{"compound": "AuPd", "space_group": "I41/amd, No. 141", "method": "r2SCAN meta-GGA", "volume [Å3/atom]": 16}
{"compound": "LiScSSe", "space_group": "P3m1, No. 156", "method": "DFT-LDA", "electron band mass [m₀]": 0.97}
{"compound": "TaNO", "space_group": "I41md, No. 109", "system": "+0.75% equibiaxial strain in (001)", "method": "r2SCAN meta-GGA", "remark": "doubtful: two programs disagree under PBEsol", "double refraction (ne − no)": -0.065}
{"compound": "tungsten(VI) sulfide (WS3)", "space_group": "Imma, No. 74", "method": "HISS", "calculated band gap Eg [eV]": 0.0}
{"compound": "Si5C3Ge2", "space_group": "I-4m2, No. 119", "system": "ε_biax = +1.6% in the (001) plane, all other strains zero", "method": "r2SCAN-L", "remark": "doubtful", "E_strained − E_unstrained [meV atom⁻¹]": 5.609}
{"compound": "NiAlSn", "space_group": "F-43m, No. 216", "method": "r2SCAN+rVV10", "volume [Å3/atom]": 17}
{"compound": "Mo4WRu3", "space_group": "I4/mmm, No. 139", "method": "SCAN", "formation enthalpy [eV/atom]": 0.2}
{"compound": "Ti6Ga2C", "space_group": "P4/mmm, No. 123", "system": "-2% strain applied along the [001] axis", "method": "r2SCAN meta-GGA", "electronic density of states near the Fermi level (within about 0.2 eV) [states/eV per atom]": 0.963, "E_strained − E_unstrained [meV atom⁻¹]": 2.964, "uniaxial stress (tension positive) [GPa]": -3.100}
{"compound": "LaInOSe2", "space_group": "P4/nmm, No. 129", "method": "DFT-LDA", "calculated minimum direct band gap [eV]": 0.741}
{"compound": "CaCdGe", "space_group": "P4/nmm, No. 129", "method": "HSE06 hybrid DFT", "C33 [GPa]": 97.53, "C44 [GPa]": 32.96, "Hill-averaged Poisson ratio": 0.244, "isotropic aggregate VP [km s⁻¹]": 4.255, "transverse elastic wave velocity in the polycrystal [km s⁻¹]": 2.477, "θD from elastic constants [K]": 283.5}
{"compound": "HfWGe2Si2", "space_group": "P4mm, No. 99", "method": "PET-OMAD-S (machine-learned potential)", "formation enthalpy [eV/atom]": -0.3}
{"compound": "TaCu5", "space_group": "P4/mmm, No. 123", "method": "r2SCAN meta-GGA", "calculated band gap Eg [eV]": 0.0}
{"compound": "Sr2Al3Ga5S14", "space_group": "P1, No. 1", "method": "CAM-B3LYP", "calculated band gap Eg [eV]": 6.0}
{"compound": "In4BNP4", "space_group": "R3m, No. 160", "method": "DFT (PBEsol)", "lowest zone-center optical phonon frequency (negative if imaginary) [cm^-1]": 37.08}
{"compound": "Hf3ZrO8", "space_group": "P1, No. 1", "method": "r2SCAN meta-GGA", "average distance d_avg from Zr to the 7 nearest atoms [angstrom]": 2.160}
{"compound": "In3GaP4", "space_group": "P-43m, No. 215", "method": "DFT (PBEsol)", "mean κ_lat (T = 300 K) [W m-1 K-1]": 45.72}
{"compound": "CuAlSnSe4", "space_group": "I-4, No. 82", "method": "AM05", "volume [Å3/atom]": 25}
{"compound": "Zn5S2SeTe2", "space_group": "R3m, No. 160", "system": "+1% strain applied along the [1-100] axis", "method": "HSE06 hybrid DFT", "volume [Å3/atom]": 24}
{"compound": "InGa2AlO6", "space_group": "R-3, No. 148", "system": "at p = 5 GPa", "method": "r2SCAN meta-GGA", "volume [Å3/atom]": 10}
{"compound": "ZnSc2GeN4", "space_group": "I-4", "method": "HSE06 hybrid DFT", "calculated minimum direct band gap [eV]": 4.180}
{"compound": "Tl2SeI4", "space_group": "I4/mmm", "method": "DFT (PBEsol)", "harmonic mean of the directional hole effective masses [m₀]": 0.587}
{"compound": "MoW5Ru2C2N2", "space_group": "C2, No. 5", "method": "DFT-LDA", "electronic density of states near the Fermi level (within about 0.4 eV) [states/eV per atom]": 0.522}
{"compound": "BaTiP2O8", "space_group": "P-3m1, No. 164", "method": "LDA+U", "electron band mass [m₀]": 1.05}
{"compound": "LaWO4", "space_group": "Cmmm, No. 65", "method": "r2SCAN meta-GGA", "bulk modulus B [GPa]": 174}
{"compound": "HfZr2Ni", "space_group": "P4/mmm, No. 123", "method": "DFT (PBEsol)", "remark": "without LO-TO splitting", "highest phonon wavenumber at q = 0 (without LO–TO splitting) [cm^-1]": 185}
{"compound": "Cs5AuO2Te", "space_group": "P4/mmm, No. 123", "method": "PET-OMat-S (machine-learned potential)", "remark": "without LO-TO splitting", "highest phonon wavenumber at q = 0 (without LO–TO splitting) [cm^-1]": 539}
{"compound": "Sc2SbAsO6", "space_group": "R3m, No. 160", "system": "ε_biax = +1.6% in the (10-10) plane, all other strains zero", "method": "DFT (PBEsol)", "remark": "without LO-TO splitting", "highest phonon wavenumber at q = 0 (without LO–TO splitting) [cm^-1]": 723}
{"compound": "Sc3CoRuNi", "space_group": "I4/mmm, No. 139", "method": "SevenNet-l3i5 (machine-learned potential)", "transverse elastic wave velocity in the polycrystal [km s⁻¹]": 2.435, "θD from elastic constants [K]": 324.2}
{"compound": "Rb2AuCl", "space_group": "Cmcm, No. 63", "method": "PET-OMAD-S (machine-learned potential)", "volume [Å3/atom]": 36}
{"compound": "BaSrCuZn", "space_group": "R3m, No. 160", "method": "SevenNet-l3i5 (machine-learned potential)", "volume [Å3/atom]": 37}
{"compound": "orthorhombic magnesium silicon nitride", "system": "+0.75% equibiaxial strain in (100)", "observed": "MgSiN2 (Pna21): smallest direct gap = 6.35 eV (film, optical transmittance)", "method": "DFT (PBEsol)", "calculated minimum direct band gap [eV]": 4.370}
{"compound": "CsPbSbBr6", "space_group": "P312", "method": "r2SCAN meta-GGA", "calculated minimum direct band gap [eV]": 3.091}